{"formula": "zinc metagermanate ilmenite", "xc": "PET-OMat-S (machine-learned potential)", "mean atomic volume [Å³/atom]": 10.3}
{"formula": "Ti-Nb-Co compound Ti3NbCo8", "sg": "P-4m2, No. 115", "case": "-1% uniaxial strain along [110]", "xc": "PET-OMat-S (machine-learned potential)", "elastic strain energy [meV per atom]": 0.813, "uniaxial normal stress (compression negative) [GPa]": -2.120}
{"formula": "calcium zinc oxide (Ca5ZnO6)", "sg": "P-6m2, No. 187", "case": "+3% biaxial strain in the (0001) plane", "xc": "rigid-ion Morse (force field)", "elastic strain energy [meV per atom]": 15.94, "average of the two in-plane principal stresses (tension taken as positive) [GPa]": 4.857}
{"formula": "iron zirconium oxide (Fe2ZrO4)", "sg": "Fd-3m, No. 227", "case": "on the lattice of Fe2TiO4", "xc": "PBE", "average nearest-neighbor distance ⟨dNN⟩ [Å]": 1.980, "average Zr-site bond length (4 nearest neighbors) [Å]": 1.941}
{"formula": "Sr2TiSnO6", "sg": "Fm-3m", "case": "at 3 GPa", "xc": "HSE06", "calculated minimum vertical band gap [eV]": 4.807}
{"formula": "ordered GaP0.25As0.75", "sg": "Amm2, No. 38", "case": "+1.5% biaxial strain in the (001) plane", "xc": "PBEsol", "remark": "without LO-TO splitting", "ω_max(Γ) [cm^-1]": 332}
{"formula": "γ-titanium aluminide", "case": "at 6 GPa", "xc": "PET-OMAD-S (machine-learned potential)", "lowest ω_opt(Γ) (< 0 if imaginary) [cm^-1]": 287.5}
{"formula": "moschelite (mercurous iodide)", "experimental value": "volume = 35.39 Å³/atom (diffraction)", "xc": "r2SCAN+D3(BJ)", "mean atomic volume [Å³/atom]": 35.9}
{"formula": "Fe5Co2Ni3", "sg": "P2/m", "case": "-2% uniaxial strain along [010]", "xc": "PBEsol", "longest Co bond length in the first coordination shell [Å]": 2.489, "mean strain normal to the load axis [%]": 0.555}
{"formula": "cobalt platinum silicide (CoPtSi2)", "sg": "Pmc21, No. 26", "xc": "optB88-vdW", "density of states within about 0.2 eV of the Fermi energy [states/eV per atom]": 0.231}
{"formula": "In3GaP4", "sg": "P-43m", "case": "+1.2% biaxial strain in the (111) plane", "experimental value": "In0.75Ga0.25P (P63mc): band gap = 1.6 eV (nanostructure, 10 K, photoluminescence assigned to band-to-band emission)", "xc": "HSE06@PBE", "calculated bandgap energy [eV]": 1.14}
{"formula": "barium lead titanium oxide (BaPbTi2O6)", "sg": "Pmm2, No. 25", "case": "+3% biaxial strain in the (100) plane", "xc": "PBE", "longest Ti bond length in the first coordination shell [Å]": 2.082, "lattice strain Δd/d0 of the (100) planes [%]": -2.053}